Calculated properties

Hf2Ti3NbN6 (P-3m1) by LDA (remark: doubtful: it includes the strain energy of another functional's geometry) -> formation energy -2.04 eV per atom
Fe<sub>2</sub>Pd<sub>3</sub>Zn (P4/mmm, No. 123) by v2-sregTM -> density of states within about 0.4 eV of the Fermi level 0.602 states/eV per atom, spin polarisation near the Fermi level -56.69 %, largest spin moment on one atom 3.076 μB
GaAl<sub>3</sub>As<sub>2</sub>BiSb (Cm, No. 8) by r²SCAN -> lattice constant a 14.03 Å, lattice constant b 4.213 Å, lattice constant c 7.298 Å, density 4.934 g/cm³, mean distance to the nearest neighbour 2.526 Å, β of the conventional cell 99.97 °
BaZnOS (P3m1, No. 156) by LDA -> lowest optical phonon at the zone centre (negative if imaginary) 81.93 cm⁻¹
As<sub>2</sub>Se<sub>3</sub> (C2/m, No. 12), -0.5% [010] uniaxial strain by PBE0 -> calculated band gap 1.62 eV; vs measured: unstrained As2Se3 (amorphous): optical gap = 1.76 eV (298 K, Tauc gap)
cubic perovskite CsMgCl<sub>3</sub> by SCAN -> volume 26.0 Å³ per atom
MgZnCd2Te4 (Pm) by r²SCAN -> mean distance from Mg to its 4 nearest neighbours 2.778 Å, mean distance from Zn to its 4 nearest neighbours 2.682 Å
CdGaAsS (R3m, No. 160) by GGA-PBEsol -> hole mass (harmonic mean over directions) 0.096 m_e, shear modulus (Hill average) 29.40 GPa, Young's modulus (Hill average) 76.64 GPa, elastic constant C11 108.6 GPa, elastic constant C12 42.51 GPa
VRu<sub>3</sub> (Pmm2, No. 25) by GGA-PBEsol -> Poisson's ratio (Hill average) 0.306, longitudinal speed of sound in a polycrystal 6.637 km/s, transverse speed of sound in a polycrystal 3.511 km/s, elastic Debye temperature 493.8 K
V<sub>3</sub>B<sub>4</sub> (Immm, No. 71) by r2SCAN+D3(BJ)-ATM -> density of states within about 0.2 eV of the Fermi level 0.379 states/eV per atom
MgSnP2O8 (C2/m), -1.5% biaxial strain in the (100) plane, other dimensions held by r2SCAN+D3(BJ) -> calculated band gap 3.88 eV
ordered Sn<sub>0.25</sub>Si<sub>0.75</sub> (P3m1, No. 156) by r2SCANh -> calculated smallest direct gap 0.814 eV
TiW<sub>3</sub> (Cmcm, No. 63) by PBEsol+DMFT -> largest lasting moment of a d shell in the paramagnet 0.092 μB, largest instantaneous moment of a d shell 1.588 μB, mass enhancement of the quasiparticles 1.041
TaIr<sub>2</sub>B<sub>4</sub> (Immm, No. 71) by PET-OMat-S (machine-learned potential) -> formation energy -0.34 eV per atom
Ti<sub>3</sub>Cu (Immm, No. 71) by HSE06 (remark: doubtful: it relaxed to a cell whose proportions differ from the given one's by over 8%) -> volume 15.8 Å³ per atom; vs measured: Ti3Cu (P4/mmm): volume = 15.53 Å³/atom (diffraction)
Co5Al4Si (P4/mmm) by PBEsol+SOC -> calculated band gap 0.00 eV
Ta<sub>3</sub>GaC<sub>2</sub> (P6<sub>3</sub>/mmc, No. 194) by PET-OMAD-S (machine-learned potential) (remark: without LO-TO splitting) -> highest zone-center phonon 654 cm⁻¹
VRuAgAu (Pmmm, No. 47) by WC (remark: doubtful) -> density of states within about 0.2 eV of the Fermi level 0.637 states/eV per atom, mean Fermi velocity 2.710 10⁵ m/s, spin polarisation near the Fermi level 79.47 %, largest spin moment on one atom 1.547 μB
ScInTe2 (C2/m) by BEEF-vdW -> density of states within about 0.4 eV of the Fermi level 0.403 states/eV per atom
LuFCl<sub>2</sub> (C2/c, No. 15) by GGA-PBEsol -> density 5.763 g/cm³, mean distance to the nearest neighbour 2.418 Å, lattice constant a 8.635 Å, lattice constant b 5.672 Å, lattice constant c 6.609 Å, β of the conventional cell 109.4 °
Ta3Ag (Cmmm) by r²SCAN -> calculated band gap 0.00 eV
LaHgAsO (P4/nmm, No. 129) by DD-RSH-CAM -> calculated smallest direct gap 0.997 eV
InGa<sub>2</sub>Zn (Pmmm, No. 47) by SevenNet-l3i5 (machine-learned potential) (remark: doubtful: it relaxed to a cell whose proportions differ from the given one's by over 8%) -> formation energy 0.05 eV per atom
B2BaMgO5 (C2, monoclinic), -0.5% (100) biaxial strain by SevenNet-0+D3(BJ) (machine-learned potential) -> energy relative to the unstrained cell 0.209 meV/atom, mean in-plane stress, positive in tension -0.510 GPa
Mo<sub>10</sub>AlSn (C2/m, No. 12) by HSEsol+SOC -> density of states within about 0.4 eV of the Fermi level 0.659 states/eV per atom
GdAlO<sub>3</sub> (R-3c, No. 167) by r²SCAN -> magnetic moment 1.40 μB per atom
Ge3Si (P-4m2), +1.5% uniaxial strain along [001] by HSE06 -> calculated band gap 0.87 eV
TaIr<sub>5</sub> (P2/m, No. 10) by r²SCAN -> volume 14.7 Å³ per atom
NiPt<sub>2</sub>Au<sub>9</sub> (C2/m, No. 12) by GGA-PBEsol -> formation energy 0.04 eV per atom
RhCu<sub>2</sub>Al<sub>4</sub> (R-3m, No. 166) by HSE06 -> density of states within about 0.2 eV of the Fermi level 0.369 states/eV per atom
RbCu3TeSe (P3m1) by GGA-PBEsol -> lowest optical phonon at the zone centre (negative if imaginary) 52.81 cm⁻¹
MgIn<sub>2</sub>SnAs<sub>4</sub> (I-42m, No. 121) by PBEsol+D3(BJ) -> volume 26.9 Å³ per atom